First-principles data

According to r²SCAN+rVV10, LiBiTiO4 [P2/c] has a cell volume per atom of 12 Å³/atom.
At the r²SCAN level, rhombohedral SrCa2OHF5 [R-3m, #166] shows a cell volume per atom of 14 Å³/atom.
At the r²SCAN level, cubic Pt15IrTi16Ge16 [I-43m, #217] shows a cell volume per atom of 18 Å³/atom.
According to r²SCAN, Cd2SnO4 [Pbca] has a cell volume per atom of 13 Å³/atom. Measurements on Cd2SnO4 (Pbam) find a volume of 12.51 Å³/atom (diffraction).
At the HSE06+D3 level, K2MgZnAs2 [P-4m2] shows a cell volume per atom of 24 Å³/atom.
At the r²SCAN+rVV10 level, rhombohedral Al7Sb5Te3 [R3m, #160] shows a cell volume per atom of 30 Å³/atom.
According to r²SCAN, orthorhombic V3LaO9 [C2221, #20] has a cell volume per atom of 16 Å³/atom.
According to r²SCAN, triclinic Cu2Se [P-1, #2] has a cell volume per atom of 17 Å³/atom. As measured, Cu2Se (F-43m) has a volume of 16.60 Å³/atom (diffraction).
At the GGA-PBEsol level, cubic ThSi [Fm-3m, #225] shows a cell volume per atom of 27 Å³/atom. When ThSi (Pnma) is measured, the volume is 24.08 Å³/atom (diffraction).
At the r²SCAN+rVV10 level, Cu2MgGeSe4 [Pmn21] shows a cell volume per atom of 22 Å³/atom.
According to r²SCAN, triclinic OsIr5La12O36 [P-1, #2] has a cell volume per atom of 15 Å³/atom.
According to r²SCAN, HfTlB [R-3m] has a cell volume per atom of 17 Å³/atom.
At the r²SCAN level, Sc2In2Zr2N3 [P-3m1] (no spin) shows a cell volume per atom of 15 Å³/atom.
At the GGA-PBEsol level, Zr9N10 [P63/mmc] shows a cell volume per atom of 12 Å³/atom.
At the r²SCAN level, TiTaCN [P63mc] shows a cell volume per atom of 10 Å³/atom.
At the r²SCAN+rVV10 level, tetragonal Hf2CsGe2As2 [I4/mmm, #139] shows a cell volume per atom of 23 Å³/atom.
According to HSE, monoclinic Nb4AgLa11O28 [Pm, #6] has a cell volume per atom of 15 Å³/atom.
According to r²SCAN+U, Mo2SiO4 [Fddd] has a cell volume per atom of 12 Å³/atom.
At the r²SCAN level, orthorhombic Zn4Be2Au3Cu6 [Immm, #71] shows a cell volume per atom of 13 Å³/atom.
According to r²SCAN, Pd5Cu2Si [Pbam] has a cell volume per atom of 14 Å³/atom.
According to r²SCAN, cubic BeLiN [F-43m, #216] has a cell volume per atom of 7 Å³/atom. When BeLiN (P21/c) is measured, the volume is 8.58 Å³/atom (diffraction).
At the r²SCAN level, orthorhombic BiSm2SbO7 [C2221, #20] shows a cell volume per atom of 14 Å³/atom.
According to r²SCAN, TiNi6Pt4ZnAl8 [I4/mmm] has a cell volume per atom of 13 Å³/atom.
According to r²SCAN, RuSi64 [P-43m] has a cell volume per atom of 20 Å³/atom.
According to r²SCAN, tetragonal GaCuNi2 [I4/mmm, #139] has a cell volume per atom of 11 Å³/atom.
At the r²SCAN level, orthorhombic Ti3N2 [Fddd, #70] shows a cell volume per atom of 11 Å³/atom.
At the r²SCAN level, Rb3MnRh2Sn4O14 [P-1] shows a cell volume per atom of 17 Å³/atom.
According to r²SCAN, WMoCo2B2 [Pmn21] has a cell volume per atom of 10 Å³/atom.
At the r²SCAN+rVV10 level, tetragonal AlAgTe2 [I-42d, #122] shows a cell volume per atom of 30 Å³/atom. Experimentally, AlAgTe2 (I-42d) has a volume of 29.31 Å³/atom (diffraction).
According to r²SCAN+rVV10, trigonal ScK2Te2 [P-3m1, #164] has a cell volume per atom of 39 Å³/atom.
According to r²SCAN+rVV10, trigonal Be4TeSe3 [P3m1, #156] has a cell volume per atom of 18 Å³/atom.
According to r²SCAN, trigonal YTbF6 [P321, #150] has a cell volume per atom of 12 Å³/atom.